Simulation summary

We ran r2SCAN on Zn2RhAl3 (R-3m, #166) (10 GPa) and found that its a-axis lattice constant is 5.061 Å, its c is 11.55 Å, its theoretical density is 6.115 g/cm^3, its average nearest-neighbor distance ⟨d_NN⟩ is 2.545 Å and its average nearest-neighbor distance at the 16-coordinate Zn site is 2.933 Å.

When Y3AlO6 (R3, #146) (9 GPa) is calculated with PBEsol, the a-axis lattice constant is 5.465 Å, the c is 13.65 Å, the theoretical density is 5.496 g/cm^3, the average nearest-neighbor distance ⟨d_NN⟩ is 1.991 Å, the shortest bond length from Al to its first coordination sphere is 1.898 Å and the largest Al–ligand distance in the first coordination shell is 1.933 Å.

We ran HSE06+D3 on tellurium hexafluoride (Im-3m, #229) (6 GPa) and found that its a-axis lattice constant is 5.876 Å, its theoretical density is 3.954 g/cm^3, its average nearest-neighbor distance ⟨d_NN⟩ is 1.811 Å and its average nearest-neighbor distance at the 6-coordinate Te site is 1.811 Å. Experiment gives TeF6 (phase not stated) at ambient pressure a density of 4.006 g/cm³ (82 K).

We ran r2SCAN on Cu2Al3 (P-3m1, #164) (under uniaxial strain of +2.4% in the [1-100] direction) and found that its a-axis lattice constant is 4.161 Å, its c is 4.981 Å, its theoretical density is 4.710 g/cm^3, its average nearest-neighbor distance ⟨d_NN⟩ is 2.454 Å, its shortest bond length from Al to its first coordination sphere is 2.442 Å and its largest Al–ligand distance in the first coordination shell is 3.039 Å. In the lab, unstrained Cu2Al3 (τ3, P-3m1) shows a = 4.106, c = 5.094 Å.

We ran r2SCAN+D3(BJ) on TaWMo2S8 (Cm) (-2.4% biaxial strain in the (100) plane) and found that its a-axis lattice constant is 25.23 Å, its b-axis lattice constant is 3.136 Å, its c is 5.435 Å, its theoretical density is 6.432 g/cm^3, its average nearest-neighbor distance ⟨d_NN⟩ is 2.396 Å and its shortest bond length from Ta to its first coordination sphere is 2.416 Å.

We ran HSE06+D3 on C16H8N2 (P-1, #2) (2 GPa) and found that its a-axis lattice constant is 3.633 Å, its b-axis lattice constant is 8.062 Å, its c is 8.808 Å, its theoretical density is 1.567 g/cm^3, its average nearest-neighbor distance ⟨d_NN⟩ is 1.166 Å and its shortest bond length from N to its first coordination sphere is 1.156 Å. Experiment gives C16H8N2 (P-1) a = 3.798, b = 8.391, c = 9.099 Å (103 K, X-ray diffraction, on the paper's own axes).

We ran r2SCAN+D3(BJ) on C4H10Br2CuN10 (P-1) (at 4 GPa) and found that its a-axis lattice constant is 4.881 Å, its b-axis lattice constant is 6.090 Å, its c is 8.772 Å, its theoretical density is 2.806 g/cm^3, its average nearest-neighbor distance ⟨d_NN⟩ is 1.281 Å and its shortest bond length from H to its first coordination sphere is 1.020 Å. Experimentally, C4H10Br2CuN10 (P-1) has a = 5.222, b = 6.508, c = 9.117 Å (295 K, X-ray powder diffraction, on the paper's own axes).

When downeyite (selenium dioxide) is calculated with r2SCAN+D3(BJ), the a-axis lattice constant is 8.288 Å, the c is 5.068 Å, the theoretical density is 4.234 g/cm^3, the average nearest-neighbor distance ⟨d_NN⟩ is 1.695 Å, the shortest bond length from Se to its first coordination sphere is 1.639 Å and the largest Se–ligand distance in the first coordination shell is 1.807 Å. When it is measured, a = 8.36, c = 5.07 Å (downeyite) and the density is 4.161 g/cm³ (selenolite, tetragonal, 299 K, X-ray diffraction).